[r2SCAN meta-GGA] MgAg [Pm3̄m], in the YAg lattice: elastic stiffness constant C44 = 20.17 GPa, longitudinal wave speed cL in a polycrystal = 2.452 km/s, Debye characteristic temperature from elastic data = 180.8 K
[SevenNet-0 (machine-learned potential)] HfTi3O8 [P2/m], -1.5% biaxial strain in the (001) plane, other dimensions held: E_strain = 7.892 meV/atom, mean biaxial stress (tension positive) = -7.718 GPa
[r2SCAN meta-GGA] La₂In [P6₃/mmc], biaxially strained by +3% in the (0001) plane, cell otherwise fixed: computed VBM–CBM gap = 0.00 eV
[GGA-PBEsol] HfSn₂SiO₈ [Cmm2], -0.75% strain applied along the [010] axis: mh* (harmonic average over directions) = 1.618 m0, E_strain = 0.995 meV/atom, uniaxial tensile stress (negative in compression) = -3.440 GPa
[GGA-PBE] MgCdZn₂O₄ [P3m1]: lowest optical phonon frequency at Γ (imaginary shown as negative) = 47.48 cm⁻¹
[DFT-LDA] wurtzite CdO [P6₃mc]: volume = 15.4 A^3/atom; vs measured: CdO (Fm-3m): volume 12.94 Å³/atom (diffraction)
[PBE+U] GeMnAlO₄ [Pnma]: volume = 11.8 A^3/atom
[GGA-PBE] ZrSSe, 2D slab (remark: doubtful): electron affinity = 5.10 eV
[vdW-DF-cx] Mn3CoSi4 [R3], -3% uniaxial strain along [0001]: computed VBM–CBM gap = 0.00 eV
[GGA-PBEsol] HfSnS₄ [R3̄m]: volume = 21.2 A^3/atom
[GGA-PBE] fct CoPt, spin-unpolarized (remark: doubtful: it includes the strain energy of another functional's geometry): ΔE vs. the FM-initialized calculation = 331.0 meV per Co atom
[GGA-PBEsol] HfTiS₂Se₂, 2D slab, in-plane strain: +0.8%, biaxial: ionization potential (IP) = 5.67 eV
[GGA-PBE] Ga₃Al₃As₅Sb [P3m1], -1.5% biaxial strain parallel to (101̄0): c-axis length = 19.89 Å, density = 4.492 g/cm3, mean nearest-neighbor separation = 2.476 Å, min. Ga–1NN distance = 2.472 Å, maximum first-shell Ga–neighbour separation r_max = 2.646 Å, (101̄0) out-of-plane strain = 0.950 %
[PET-OMat-S (machine-learned potential)] RbCuCrN₂ [P4̄m2]: elastic stiffness constant C11 = 116.7 GPa, elastic stiffness constant C12 = 42.45 GPa, elastic stiffness constant C13 = 24.67 GPa, elastic stiffness constant C33 = 111.4 GPa, elastic stiffness constant C44 = -11.94 GPa
[GGA-PBEsol] Ti3TaSi4 [Pmmm], -3.6% uniaxial strain along [001]: volume = 14.4 A^3/atom
[PET-OMat-S (machine-learned potential)] Hf₅NbCN₅ [P3m1]: E_f = -1.56 eV/atom
[r2SCAN+rVV10] SrMn₂BiO₆ [I4mm], -3.6% strain applied along the [100] axis: average DOS within approximately ±0.2 eV of the Fermi level = 0.111 states/eV per atom, spin polarization near EF = 100 %, highest spin moment of any atom = 2.967 μ_B
[GGA-PBEsol] WTeO₆ [P2₁]: effective mass of electrons = 0.56 m0
[GGA-PBE] SnTiSe₄ [I4̄]: computed smallest direct gap = 0.839 eV
[HSE06 hybrid DFT] Sb2S3, sheet: computed smallest direct gap = 1.361 eV
[MACE-MPA-0 (machine-learned potential)] MgAs₂O₆ [P4̄2₁m] (remark: without LO-TO splitting): maximum zone-center phonon frequency (no LO-TO splitting) = 839 cm⁻¹
[modified Tersoff (force field)] Si-III: volume = 18.1 A^3/atom; vs measured: volume 18.26 Å³/atom (diffraction)
[GGA-PBEsol] YAu₂Si₂ [I4/mmm]: average DOS within approximately ±0.2 eV of the Fermi level = 0.243 states/eV per atom
[PET-MAD-S 1.6 (machine-learned potential)] TiTa₅Al₂C₄ [P3m1], -2.4% strain applied along the [112̄0] axis: E_strain = 5.920 meV/atom, uniaxial tensile stress (negative in compression) = -6.081 GPa
[GGA-PBE] WSO₆, 2D slab (remark: doubtful): work function Φ = 8.52 eV
[GGA-PBE] Pb₂FeNbO₆ [P4/mmm], +1.2% biaxial strain parallel to (001) (remark: not the ground state): a = 4.036 Å, c-axis length = 8.095 Å, density = 8.302 g/cm3, mean nearest-neighbor separation = 2.139 Å, min. Pb–1NN distance = 2.685 Å, maximum first-shell Pb–neighbour separation r_max = 3.042 Å; vs measured: unstrained PbNb0.5Fe0.5O3 (alloy, rhombohedral perovskite, R3m): density 8.47 g/cm³ (ceramic, 298 K, X-ray density, X-ray diffraction)
[PET-OMAD-S (machine-learned potential)] Sr₂Pd₅Cd₅ [P6̄m2], +1.2% biaxial strain parallel to (0001): volume = 21.0 A^3/atom
[GGA-PBEsol] Na₄RuIrO₆ [C2], under an applied pressure of 2 GPa: maximum first-shell Ir–neighbour separation r_max = 2.047 Å, ΔV/V0 = -1.874 %
[GGA-PBEsol] BiTaO4 [I41/amd]: E_f = -2.09 eV/atom
[GGA-PBE] LuNaSSe [I4₁md], +0.5% strain applied along the [110] axis: ⟨ε⊥⟩ = -0.147 %
[GGA-PBE] AuCuSn₈ [C222], -0.5% strain applied along the [010] axis (remark: doubtful: the k-mesh, or the interpolation on it, may be too coarse): volume = 25.4 A^3/atom
[PET-MAD-S 1.6 (machine-learned potential)] SnS₂, 2D slab, in-plane strain: +0.75%, biaxial (remark: without LO-TO splitting): maximum zone-center phonon frequency (no LO-TO splitting) = 362 cm⁻¹